{"compound": "MgNi₂O₄", "space_group": "C2/m", "system": "Ge dopant on a Ni site (site 1 of 3), 1 in 8", "method": "vdW-DF2", "remark": "doubtful: the average over energy may be far from the value at the Fermi level itself, and can even change the other way", "mean density of states in a window of roughly ±0.4 eV centred on EF [states/eV per atom]": 0.298}
{"compound": "NbCoTe₂", "space_group": "P3m1", "system": "2D sheet, 2 layers", "method": "LAK", "remark": "doubtful", "work function [eV]": 4.81}
{"compound": "(010) AlCu surface", "space_group": "P2₁/m", "system": "10.0 Å film", "method": "r²SCAN", "mean density of states in a window of roughly ±0.2 eV centred on EF [states/eV per atom]": 0.372}
{"compound": "Zr4V3N7", "space_group": "R3m", "method": "r²SCAN", "mean density of states in a window of roughly ±0.4 eV centred on EF [states/eV per atom]": 0.541}
{"compound": "PoSe₃", "space_group": "Im-3m", "system": "In dopant on a Po site, 1 in 16", "method": "LDA", "remark": "doubtful: the k-mesh, or the interpolation on it, may be too coarse", "substitution energy [eV]": -1.17}
{"compound": "(010) Ta₂Ti₃C₅ surface", "space_group": "Immm", "system": "6.5 Å film", "method": "r²SCAN", "mean density of states in a window of roughly ±0.2 eV centred on EF [states/eV per atom]": 0.275}
{"compound": "(110) CrCo₂Ge Heusler alloy surface", "system": "8.0 Å film", "method": "HSE06", "remark": "doubtful: it includes the strain energy of another functional's geometry", "surface formation energy [J/m²]": 2.08}
{"compound": "Sc₄AuZnGa₂", "space_group": "R-3m", "system": "neutral antisite Sc on the Au sublattice, 32-atom cell", "method": "optB88-vdW", "mean density of states in a window of roughly ±0.4 eV centred on EF [states/eV per atom]": 0.916}
{"compound": "Hf₃Ni₇", "space_group": "P-1", "method": "AM05", "mean density of states in a window of roughly ±0.4 eV centred on EF [states/eV per atom]": 0.685}
{"compound": "BaCuP₂O₇", "space_group": "P-1", "system": "neutral O-site vacancy (site 4 of 7), 44-atom cell", "method": "HSE06", "mean outward relaxation of the nearest neighbours around the defect [angstrom]": -0.249, "displacement d_max of the most displaced host atom [angstrom]": 0.792}
{"compound": "Rb₃Mn₂Br₇", "space_group": "I4/mmm", "system": "neutral Br-site vacancy (site 1 of 3), 24-atom cell", "method": "PBEsol", "remark": "not the ground state; doubtful", "net spin magnetisation per cell [μB]": 19.07}
{"compound": "Pb₂CdI₆", "space_group": "P-31m", "system": "2D sheet, 2 layers", "method": "TASK", "electron affinity (EA) [eV]": 3.12}
{"compound": "Zr₃As₂", "system": "(001)-oriented slab, about 10 Å thick", "method": "PBEsol", "work function [eV]": 3.96}
{"compound": "La₈Al₂Ge", "space_group": "C2/m", "method": "PBEsol", "V/N [Å^3/atom]": 29.4}
{"compound": "Rh₅CuAl₄", "space_group": "P4/mmm", "system": "neutral antisite Cu on the Rh sublattice (next to 4 Al and 4 Cu), 40-atom cell, from the pure elements", "method": "vdW-DF2", "remark": "doubtful: it includes the strain energy of another functional's geometry", "defect formation energy [eV]": 0.40}
{"compound": "Mn2InTaO6", "space_group": "R3", "system": "N substituting for O (site 1 of 2), 1 in 24", "method": "HISS", "calculated largest energy gap near the Fermi level [eV]": 3.288, "calculated E_LUMO − E_HOMO [eV]": 3.288, "net spin magnetisation per cell [μB]": 1, "maximum site-projected spin moment [μB]": 4.404}
{"compound": "zircon-type scandium orthovanadate", "space_group": "I4₁/amd", "method": "DSH", "calculated largest energy gap near the Fermi level [eV]": 5.434, "calculated E_LUMO − E_HOMO [eV]": 5.434, "measured": "optical gap = 3.49 eV (77 K, lowest band of the luminescence excitation spectrum)"}
{"compound": "Ta₃NbV₂N₃", "space_group": "P1", "method": "rev-vdW-DF2", "calculated energy band gap [eV]": 0.00}
{"compound": "BeCdSSe", "space_group": "P3m1", "method": "PET-OMAD-S (machine-learned potential)", "c44 [GPa]": 24.68, "Poisson's ratio (Voigt–Reuss–Hill average)": 0.323, "polycrystalline longitudinal sound velocity [km/s]": 4.529, "polycrystalline transverse sound velocity [km/s]": 2.317, "Debye temperature from elastic constants [K]": 282.0}
{"compound": "(010) ordered Ga₀.₂Al₀.₈As₀.₂Sb₀.₈ surface", "space_group": "Imm2", "system": "10.7 Å film", "method": "HSE06", "electron affinity (EA) [eV]": 4.04}
{"compound": "TiPd2Zn3", "space_group": "P4mm", "method": "PBEsol", "mean density of states in a window of roughly ±0.4 eV centred on EF [states/eV per atom]": 0.563, "spin polarization near EF [%]": 2.33, "maximum site-projected spin moment [μB]": 0.351}
{"compound": "NaSi₆", "space_group": "Cmcm", "method": "r²SCAN", "mean density of states in a window of roughly ±0.4 eV centred on EF [states/eV per atom]": 0.230}
{"compound": "ordered Ga₆Te₀.₅Se₂.₅S₂", "space_group": "P2/m", "method": "r²SCAN", "remark": "doubtful: it includes the strain energy of another functional's geometry", "formation enthalpy [eV/atom]": -0.33}
{"compound": "Mg₂In₆Ga", "space_group": "Immm", "method": "MACE-MPA-0 (machine-learned potential)", "remark": "doubtful: the cell and its end members may not have kept one structure", "formation energy referenced to the I4/mmm phases of Mg₈Ga and In₈Ga [meV/atom]": -26.81}